compound  space group  system  functional  remark  result  experiment
FeAl (iron monoaluminide)  Pm3̄m  -  r²SCAN+rVV10  -  cohesive energy 4.53 eV per atom  -
Ag₅SbS₄  Cmc2₁  geometry optimized with r2SCAN  LC-ωPBE  -  calculated band gap 6.20 eV  band gap 1.6 eV (stephanite)
beta-Ga2O3  C2/m  -  BLYP  -  static dielectric constant 12.6  static permittivity 9.8
chromium aluminum carbide MAX phase  P6₃/mmc  -  RPBE  -  lattice constant a 2.869 Å; lattice constant c 12.818 Å  a = 2.858, c = 12.818 Å (polycrystal)
wolframite nickel tungstate  -  -  r²SCAN  -  calculated least direct gap 2.31 eV  NiWO4 (P2/c): smallest direct gap 3.0 eV (nanostructure, UV-Vis-NIR absorbance)
inverse spinel cobalt ferrite  Imma  -  r²SCANh  -  lattice constant a 5.913 Å; lattice constant b 5.873 Å; lattice constant c 8.374 Å  -
rock salt lead telluride  -  -  BEEF-vdW  negative for an imaginary frequency, though too near zero to be told from a real one; without LO-TO splitting  highest zone-center phonon -13 cm-1  highest zone-centre phonon 18 cm⁻¹ (rock salt, 5 K, optical spectroscopy)
BaMn₂Sb₂  I4/mmm  -  revPBE  -  longitudinal speed of sound 3.21 km/s; transverse speed of sound 1.77 km/s; Debye temperature 191 K  Debye temperature 207 K (tetragonal ThCr2Si2-type, calorimetric, PPMS calorimetry)
columbite cobalt niobate  -  -  HSE06+D3  D3 may have made this false  calculated band gap 3.74 eV  -
chalcopyrite silver thiogallate  -  -  HSE06+D3  -  formation energy -0.63 eV/atom  formation enthalpy -302.8 kJ/mol (298 K, EMF)
K₂CuGa₃Se₆  C2/c  -  B3LYP  -  volume 28.1 Å³/atom  volume 26.18 Å³/atom (293 K, diffraction)
fluorite cerium dioxide  -  -  HSE  -  bulk modulus 208 GPa  bulk modulus 230 GPa (fluorite)
YCu₂  Imma  -  LAK  -  formation energy -0.21 eV/atom  -
C15 CaAl2  Fd-3m  -  revTPSS  -  formation energy -0.31 eV/atom  formation enthalpy -100 kJ/mol
L10 PtHg  -  -  BLYP  -  longitudinal speed of sound 2.81 km/s; transverse speed of sound 1.03 km/s; Debye temperature 128 K  PtHg (tetragonally distorted cubic, P4/mmm): Debye temperature 206 K (from recoil-free fraction, two-phase PtHg + Hg2Pt sample, 199Hg Mössbauer spectroscopy)
Tl₂BiP₂S₇  C2/c  -  r²SCAN-L  -  lattice constant a 23.330 Å; lattice constant b 6.758 Å; lattice constant c 18.836 Å; cell angle β 120.57 degrees  -